Simulation summary

When Fe (Fm-3m) (P = 5 GPa) is calculated with r2SCAN meta-GGA (remark: doubtful), the mean atomic volume is 9.8 Å^3/atom. Experiment gives Fe (Fm-3m) at ambient pressure a volume of 11.58 Å³/atom (diffraction).
When rock-salt NaBr (Fm-3m) (P = 6 GPa) is calculated with r2SCAN meta-GGA, the mean atomic volume is 21.9 Å^3/atom. In experiments on NaBr (Fm-3m) at ambient pressure, the volume is 26.64 Å³/atom (diffraction).
We ran r2SCAN meta-GGA on Sc2YAlN4 (P3m1) (remark: without LO-TO splitting) and found that its top zone-centre optical mode is 701 1/cm.
When InGa6Sb7 (I-4m2) is calculated with DFT-LDA, the theoretical E_gap is 0.00 eV.